Computed values

Within DFT (r2SCAN), I substituting for Te in Cd5S4Te in I-4m2 (1 in 5) is found to have a cell parameter a of 4.266 Å, a c lattice constant of 30.16 Å, an average distance from the dopant site to its 4 nearest neighbors of 3.014 Å and a per-atom volume change ΔV/V_0 of 1.038 %.
La4SiAs2Se in P2/m was studied in DFT (r2SCAN), where its cell parameter a equals 7.592 Å, its b equals 4.371 Å, its c lattice constant equals 7.598 Å and its lattice angle β of the conventional cell equals 109.3 °.
Within DFT (r2SCAN), a Ga-for-Zn substitution (site 3 of 3) in YZn₁₂ in No. 12 (1/24 substitution) is found to have a cell parameter a of 10.14 Å, a b of 8.753 Å, a c lattice constant of 5.165 Å, an average distance from the dopant site to its 10 nearest neighbors of 2.721 Å and a per-atom volume change ΔV/V_0 of 0.667 %.
Within DFT-PBEsol, WPt6Ni in P4/mmm is found to have a cell parameter a of 3.890 Å, a c lattice constant of 7.674 Å, a calculated density of 20.21 g/cm3, a mean nearest-neighbour (NN) spacing of 2.730 Å and a Pt–neighbour distance averaged over the 12 closest atoms of 2.738 Å.
MoSi2-type Au₂Al was studied in DFT-PBEsol, where its cell parameter a equals 3.324 Å and its c lattice constant equals 8.762 Å.
SrY₃In₄ in No. 123 was studied in DFT (r2SCAN), where its cell parameter a equals 5.397 Å and its c lattice constant equals 7.656 Å.
Within DFT (r2SCAN), BaSn₃ in No. 194 is found to have a cell parameter a of 7.367 Å, a c lattice constant of 5.528 Å, a calculated density of 6.308 g/cm3, a mean nearest-neighbour (NN) spacing of 3.207 Å and a shortest nearest-neighbor distance of 3.043 Å. As measured, BaSn3 (P63/mmc) has a = 7.228, c = 5.469 Å (hexagonal Ni3Sn type, single crystal, 120 K, single-crystal X-ray diffraction).
Br substituting for S in Cd4STe3 in Pmm2 (1 in 4) was studied in DFT (r2SCAN), where its cell parameter a equals 4.593 Å, its b equals 9.120 Å, its c lattice constant equals 6.368 Å, its average distance from the dopant site to its 4 nearest neighbors equals 2.949 Å and its per-atom volume change ΔV/V_0 equals 2.595 %.
Within DFT (r2SCAN), Sc₃RhAu₂ in No. 123 is found to have a cell parameter a of 3.304 Å and a c lattice constant of 10.13 Å.
Within DFT-PBEsol, C substituting for O in GdVO4 in I41/amd (1 in 24) is found to have a cell parameter a of 7.208 Å, a c lattice constant of 6.326 Å, a mean dopant–nearest-neighbour distance of 1.867 Å and a per-atom volume change ΔV/V_0 of 1.106 %.
Within DFT (r2SCAN), a N-for-C substitution in yttrium platinum borocarbide in No. 139 (11.1% N doping) is found to have a cell parameter a of 3.777 Å, a c lattice constant of 10.79 Å, an average distance from the dopant site to its 2 nearest neighbors of 1.417 Å and a per-atom volume change ΔV/V_0 of -0.160 %.
Mo₂SSe₂Te in No. 8 was studied in HSE06+D3, where its cell parameter a equals 27.31 Å, its b equals 3.285 Å, its c lattice constant equals 5.673 Å, its calculated density equals 6.772 g/cm3, its mean nearest-neighbour (NN) spacing equals 2.475 Å and its lattice angle β of the conventional cell equals 100.9 °.